Calculations on Ba [Im-3m] (-1.5% biaxial strain in the (001) plane) with HSEsol yield an average DOS within approximately ±0.2 eV of the Fermi level of 1.057 states/eV per atom, an average Fermi velocity of 4.416 10⁵ m/s, an E_strain of 0.868 meV/atom and an average in-plane stress (tensile positive) of -0.159 GPa. Calculations on TiTaGe [No. 189] with DFT (r2SCAN) yield a volumetric mass density of 10.26 g cm⁻³, a mean nearest-neighbour distance of 2.602 Å, an a-axis length of 6.863 Å, a c-axis length of 3.587 Å and a mean distance between the tantalum site and the 11 closest atoms of 2.894 Å. Calculations on CaPbSe2 [P4/mmm] with hybrid DFT (HSE06) yield a calculated lowest direct bandgap of 1.140 eV. With DFT-PBEsol, we obtain for AlTlF4 [No. 123] an enthalpy of formation of -2.93 eV atom⁻¹. Calculations on Co3N [No. 187] with DFT (r2SCAN) yield a net magnetization of 0.95 Bohr magnetons per atom. With DFT (r2SCAN), we obtain for ramsdellite TiO2 [No. 62] (-1.2% biaxial strain in the (100) plane) an a-axis length of 9.502 Å, a lattice parameter b of 2.924 Å, a c-axis length of 4.828 Å, a volumetric mass density of 3.955 g cm⁻³, a mean nearest-neighbour distance of 1.877 Å and a smallest first-neighbour distance of oxygen of 1.869 Å. When TiO2 (Pnma) is measured, a = 9.459, b = 2.958, c = 4.902 Å (diffraction, on the paper's own axes). When unstrained TiO2 (TiO2-R (ramsdellite), Pnma) is measured, the density is 3.87 g/cm³. Calculations on Sn3Ge2Si [No. 44] with hybrid DFT (HSE06) (remark: doubtful: it includes the strain energy of another functional's geometry) yield an enthalpy of formation of 0.06 eV atom⁻¹. With hybrid DFT (HSE06), we obtain for ZnCuSr2 [No. 38] (on the lattice of Sr2IrZn) a calculated electronic band gap of 0.00 eV. Calculations on Cu2PtIr [No. 99] with WC yield a calculated electronic band gap of 0.00 eV. Calculations on Cd2Hg3Zn3Se8 [P3m1] with DFT (r2SCAN) yield a lowest zone-centre optic mode frequency (negative when imaginary) of 14.72 cm⁻¹, a direction-averaged lattice contribution to the thermal conductivity at 300 K of 0.833 W/m·K, a κ_L (⊥ c, 300 K) of 1.048 W/m·K and an isotropic average of the lattice thermal conductivity tensor at 300 K in the absence of isotopic disorder of 0.844 W/m·K. With rMS-RPBEl, we obtain for Al3InAs2P2 [No. 156] a mean atomic volume of 23.5 Å³/atom. With MS2, we obtain for ScRhAg2 [I4/mmm] a calculated electronic band gap of 0.00 eV. Calculations on RuRh5 [Cmmm] with DFT-PBEsol yield an incompressibility of 304 GPa. With rMS-RPBEl, we obtain for MgSO4 [No. 31] a calculated electronic band gap of 6.56 eV. Calculations on Ba2CuAgCd2S5 [Cm] with AM05 (remark: doubtful: it includes the strain energy of another functional's geometry) yield an enthalpy of formation of -0.98 eV atom⁻¹. Calculations on zincblende ZnTe with DFT (LDA) yield a mean atomic volume of 26.6 Å³/atom. Measurements on it find a volume of 28.08 Å³/atom (diffraction). With DFT-PBEsol, we obtain for Be2Li3NaTe2S2 [No. 8] an enthalpy of formation of -0.90 eV atom⁻¹. With DFT (r2SCAN), we obtain for Ba4GeP [No. 123] a lowest zone-centre optic mode frequency (negative when imaginary) of 33.19 cm⁻¹. With hybrid DFT (HSE06), we obtain for Cr3Ta4 [No. 191] (+1.2% uniaxial strain along [0001]) a lowest zone-centre optic mode frequency (negative when imaginary) of 104.3 cm⁻¹. Calculations on MgCd5S2Te4 [P3m1] (at 1.5 GPa) with GW (G₀W₀@r2SCAN) yield a calculated electronic band gap of 1.22 eV. Calculations on kesterite ZnAg2SiS4 (-0.8% uniaxial strain along [110]) with hybrid DFT (HSE06) yield a lowest zone-centre optic mode frequency (negative when imaginary) of 37.02 cm⁻¹. With DD-r2SCANH, we obtain for Tl2ZrCl4IBr [Cm] a calculated lowest direct bandgap of 4.642 eV. Calculations on SnRu2Hf [No. 225] (on the lattice of TiRu2Sn) with SOGGA11 yield an average DOS within approximately ±0.2 eV of the Fermi level of 0.104 states/eV per atom. With hybrid DFT (HSE06), we obtain for AsGaO2S [No. 99] a calculated lowest direct bandgap of 2.836 eV. With DFT (r2SCAN), we obtain for Hg2Cd4S4TeSe [No. 1] (+4.5% biaxial strain in the (001) plane, other dimensions held) a lowest zone-centre optic mode frequency (negative when imaginary) of 19.40 cm⁻¹. Calculations on GaAlSc6N2 [No. 225] with rMS-RPBEl yield an average DOS within approximately ±0.2 eV of the Fermi level of 0.485 states/eV per atom. Calculations on Ga3BNSb3 [No. 38] (on the lattice of Ga3BNAs3) with DFT (r2SCAN) (remark: without LO-TO splitting) yield a top zone-centre optical mode of 754 cm⁻¹. With r2SCAN+SOC, we obtain for AlCaSr2 [No. 99] a calculated electronic band gap of 0.00 eV. Calculations on Sn2GePb5 [Pm] (+1.5% biaxial strain in the (001) plane) with PET-OMat-S (machine-learned potential) yield a mean atomic volume of 39.9 Å³/atom. With hybrid DFT (HSE06), we obtain for Zn3SSe2 [No. 119] a mean atomic volume of 22.1 Å³/atom. With hybrid DFT (HSE06), we obtain for YCdCsF6 [No. 149] an incompressibility of 23 GPa. Calculations on BaSrCdF6 [Imm2] with DFT (r2SCAN) yield a volumetric mass density of 5.141 g cm⁻³, a mean nearest-neighbour distance of 2.417 Å, an a-axis length of 4.114 Å, a lattice parameter b of 5.838 Å, a c-axis length of 12.14 Å and a mean distance between the cadmium site and the 8 closest atoms of 2.399 Å.